Calculated properties

Calculations on TaVW [P4/nmm] with r2SCAN meta-GGA yield a volume per atom of 15.7 Å³/atom. With r2SCAN+rVV10, we obtain for LiCa₈Mn₁₅Sb₁₆ [Cm, #8] a volume per atom of 25.9 Å³/atom. With r2SCAN meta-GGA, we obtain for Ta₃NbV₄O₂₀ [Pm, #6] a volume per atom of 16.5 Å³/atom. With r2SCAN meta-GGA, we obtain for Ti₆Al₂C [Fm3̄m, #225] (spin-restricted) a volume per atom of 15.5 Å³/atom. With r2SCAN+rVV10, we obtain for ErNiIn [P6̄2m, #189] a volume per atom of 19.1 Å³/atom. With r2SCAN meta-GGA, we obtain for Ti₃N₂ [C2/m, #12] a volume per atom of 11.2 Å³/atom. With r2SCAN+rVV10, we obtain for Tl₂SeS [Fmmm, #69] a volume per atom of 27.1 Å³/atom. With r2SCAN meta-GGA, we obtain for TiP [Fm3̄m, #225] a volume per atom of 15.5 Å³/atom. With r2SCAN meta-GGA, we obtain for ErTa₃O₉ [P2₁/m, #11] a volume per atom of 12.2 Å³/atom. Calculations on Zr₂₇Ti₂₆GeC₅₄ [P1̄, #2] with r2SCAN meta-GGA yield a volume per atom of 11.6 Å³/atom. Calculations on Na5SnBi4 [P4/mmm] with r2SCAN+rVV10 yield a volume per atom of 27.3 Å³/atom. With r2SCAN meta-GGA, we obtain for CoNiSi₄ [P4/mmm, #123] a volume per atom of 12.6 Å³/atom. Experiment gives LaGaBi2 (P6/mmm) a volume of 29.10 Å³/atom (295 K, diffraction). With r2SCAN+rVV10, we obtain for LaGaBi₂ [P6/mmm, #191] a volume per atom of 29.2 Å³/atom. Calculations on Y₅As₂Se [Pnma, #62] with r2SCAN+rVV10 yield a volume per atom of 24.1 Å³/atom. With r2SCAN meta-GGA, we obtain for Nb₃N₂ [Immm, #71] a volume per atom of 12.4 Å³/atom. Calculations on Gd₄Ga₂O₉ [P2₁/c, #14] with r2SCAN meta-GGA yield a volume per atom of 14.5 Å³/atom. With r2SCAN0, we obtain for Mg₃₁CrO₃₂ [P4/mmm, #123] a volume per atom of 9.2 Å³/atom. When Li3PO4 (Pmn21) is measured, the volume is 9.72 Å³/atom (diffraction). With HSE06 hybrid DFT, we obtain for beta-Li3PO4 [Pmn21] a volume per atom of 9.6 Å³/atom. Calculations on ScNbNi2Sn2 [R3m] with r2SCAN+rVV10 yield a volume per atom of 18.1 Å³/atom. In the lab, Cu3AsS4 (Pmn21) shows a volume of 18.27 Å³/atom (diffraction). Calculations on Cu3AsS4 [Pmn21] with r2SCAN+rVV10 yield a volume per atom of 17.9 Å³/atom. Calculations on BaHgPb [C2/m, #12] with r2SCAN+rVV10 yield a volume per atom of 32.5 Å³/atom. Calculations on Zr₄C₃ [C2/m, #12] with r2SCAN meta-GGA yield a volume per atom of 15.0 Å³/atom. Calculations on La₂TaN₃ [C2/c, #15] with r2SCAN meta-GGA yield a volume per atom of 16.6 Å³/atom. With r2SCAN meta-GGA, we obtain for AgZnInSe₃ [C222₁, #20] a volume per atom of 26.1 Å³/atom.